DFT results

SnGe4Si7 in Cm
functional: r2SCAN meta-GGA
minimum first-shell distance around Si: 2.335 Å
d_max from Si to its first coordination shell: 2.539 Å

SnTiPb2O6 in Pmm2, +5.4% shear strain between [010] and [001]
functional: DFT (PBEsol)
mean NN distance: 2.038 Å
minimum first-shell distance around O: 1.784 Å
d_max from O to its first coordination shell: 2.140 Å

Ni2YLaS6 in P4/mmm
functional: DFT-LDA
computed band gap Eg: 0.00 eV

ZnSiN2 in P-6m2
functional: rev-vdW-DF2
mean atomic volume: 12.1 Å³/atom

ZnCdTe2 in P3m1
functional: DFT (PBE)
directionally averaged hole effective mass (harmonic mean): 0.219 m_e

TiO2-II in Pbcn, -1% biaxial strain in the (010) plane
functional: Buckingham (force field)
elastic strain energy: 2.331 meV per atom
half-trace of the in-plane stress tensor (compression negative): -3.771 GPa

KLaTe2 in R-3m
functional: MACE-MPA-0 (machine-learned potential)
mean atomic volume: 40.1 Å³/atom
observed: volume 38.36 Å³/atom (diffraction)

GeSiO4 in I-4, +0.75% biaxial strain in the (001) plane
functional: DFT-LDA
elastic strain energy: 0.164 meV per atom
half-trace of the in-plane stress tensor (compression negative): 0.258 GPa

CoFeB in Ima2, +1.5% biaxial strain in the (001) plane
functional: DFT (PBEsol)
N(E) within ~0.2 eV of EF: 0.719 states/eV per atom
spin polarisation near the Fermi level: -25.07 %
highest spin magnetic moment among all atomic sites: 1.940 μ_B
elastic strain energy: 5.448 meV per atom
half-trace of the in-plane stress tensor (compression negative): 6.755 GPa

GaPb3 in Fm-3m
functional: revPBE
remark: doubtful: it includes the strain energy of another functional's geometry
formation energy: 0.09 eV per atom

CuAu-ordered Ga2PAs in P-4m2
functional: DFT (PBEsol)
remark: without LO-TO splitting
highest optical phonon frequency at Γ: 344 cm⁻¹

sodium hydrosulfide in P2_1/m
functional: PET-MAD-S 1.6+D3(BJ) (machine-learned potential)
lowest zone-center optical phonon frequency (negative if imaginary): 81.22 cm⁻¹